r2SCAN+SOC gives a neutral Sn-site vacancy (V_Sn) in Cu2SnZr (P6_3/mmc) (32-atom cell, chemical potentials of the pure elements) (remark: doubtful: it includes the strain energy of another functional's geometry) a formation energy of 2.19 eV. r2SCAN predicts that the (11-20) surface of C4Hf2SiZr (P3m1) (3.5 Å slab) has a theoretical band gap of 1.17 eV. HSE06+D3 gives a 2D slab of Pt3S5Se (Cm) (N = 2 layers) (remark: doubtful) an ionization energy of 5.93 eV. r2SCAN+SOC predicts that HfMg4Sc6Zr (I4/mmm) has a volume of 23.5 Å³/atom. HSE12s predicts that HfSeTe (Pm) has a density of states within about 0.4 eV of the Fermi level of 0.061 states/eV per atom. r2SCAN+SOC predicts that a Mg-on-Sc substitution (Mg_Sc) in CaGa2Pt2Sc (P-3m1) (substituted fraction x = 1/6) has a density of states within about 0.4 eV of the Fermi level of 0.501 states/eV per atom. r2SCAN gives the (100) surface of Pt3Ti (I4/mmm) (3.9 Å slab) a mean distance to the nearest neighbour of 2.564 Å, a distance between the film's outermost nuclei of 2.064 Å and a shortest distance between two atoms of 2.529 Å. PBEsol predicts that In4S3Se3 (C2) has a formation energy of -0.52 eV/atom. HISS gives the (110) surface of AuZr8 (I4/mmm) (13.5 Å slab) a theoretical band gap of 0.00 eV. HSE06 gives a neutral O-site vacancy (V_O) (site 1 of 2) in La2LuO6Y (R3) (30-atom cell, chemical potentials of the pure elements) a formation energy of 6.60 eV. LDA predicts that a neutral P-site vacancy (V_P) (site 5 of 6) in As2Ga3In5P6 (Pm) (32-atom cell, chemical potentials of the pure elements) (remark: doubtful: it includes the strain energy of another functional's geometry) has a formation energy of 2.49 eV. optB88-vdW gives N4Nb2TaV (P3m1) a density of states within about 0.4 eV of the Fermi level of 0.174 states/eV per atom. MS2 gives Ca6GeO2Si (Fm-3m) a volume of 20.9 Å³/atom. LDA predicts that a Pb-on-Ga substitution (Pb_Ga) in AgGaTe3Zn (Cm) (doped with 25% lead) has a theoretical gap between filled and empty levels of 0.000 eV. PET-OMat-S (machine-learned potential) predicts that SeTeW (Pmmn) (remark: doubtful: it includes the strain energy of another functional's geometry) has a formation energy of -0.29 eV/atom. r2SCAN gives a Sb-on-Ru substitution (Sb_Ru) in L21 AlNbRu2 (substituted fraction x = 1/16) a density of states within about 0.4 eV of the Fermi level of 0.440 states/eV per atom. r2SCAN gives the (100) surface of Ga3YZn (I4mm) (8.3 Å slab) a density of states within about 0.2 eV of the Fermi level of 0.285 states/eV per atom. HSE06 gives a slab cut parallel to the (110) plane of Fe2MnNi2Pd (ca. 7 Å thick, in the ordered crystal's own setting, outermost Mn sites occupied by Co) a net magnetic moment of 1.86 μB/atom. PBE0 predicts that Cu2F6Ti (P-31m) has a median energy of the optical transitions of 5.145 eV. MS1 gives a Te-on-I substitution (Te_I) in Ac3IO4 (P4/mmm) (substituted fraction x = 1/4) (remark: doubtful: it includes the strain energy of another functional's geometry) a substitution energy of 2.17 eV. PET-MAD-S 1.6 (machine-learned potential) predicts that AgCu3Ge4P4S4 (R3m) has a volume of 19.5 Å³/atom. PBEsol gives B2 AlFe a density of states within about 0.4 eV of the Fermi level of 1.161 states/eV per atom, a spin polarisation near the Fermi level of -57.81 % and a largest spin moment on one atom of 0.706 μB. In the lab, AlFe (Pm-3m) shows an ordered moment of 0 μB (for Fe). r2SCAN gives neutral antisite Ti on the Te sublattice (Ti_Te) in a sheet of Se2Te2TiZr (36-atom simulation cell) a height between the outermost atoms of 3.828 Å, a mean outward shift of the defect site's first shell of neighbours of 0.445 Å and a largest shift of a host atom of 0.501 Å. optB88-vdW gives 2H-BaNiO3 (P63/mmc) a theoretical widest gap near the Fermi level of 1.034 eV and a theoretical gap between filled and empty levels of 1.034 eV. r2SCAN gives an Ag-on-Mg substitution (Ag_Mg) in BaCu2Mg (R-3m) (substituted fraction x = 1/8) a lattice constant a of 4.529 Å, a lattice constant c of 16.63 Å, a mean distance from the doped site to its 6 nearest neighbours of 2.620 Å and a change in volume per atom of -0.884 %. TASK predicts that a sheet of 14H-PbI2 (P3m1) (2 layers) has an electron affinity of 2.85 eV. mBEEF predicts that NbO10V3 (P1) has a mean electron effective mass of 1.92 m_e. r2SCAN gives OTiZr3 (Pm-3m) a lattice constant a of 4.477 Å. r2SCAN+rVV10 predicts that a Br-on-Se substitution (Br_Se) (site 1 of 2) in NiPd3Se6 (R3) (substituted fraction x = 1/24) has a substitution energy of -0.08 eV. r2SCAN+SOC gives the (110) surface of AlMgPdPt (F-43m) (13.1 Å slab) a work function of 4.50 eV. HISS gives EuGa (C2/m) a density of states within about 0.2 eV of the Fermi level of 0.448 states/eV per atom, a spin polarisation near the Fermi level of 5.05 % and a largest spin moment on one atom of 6.980 μB. MS-B86bl gives a 2D slab of MoTe2 an ionization energy of 4.87 eV.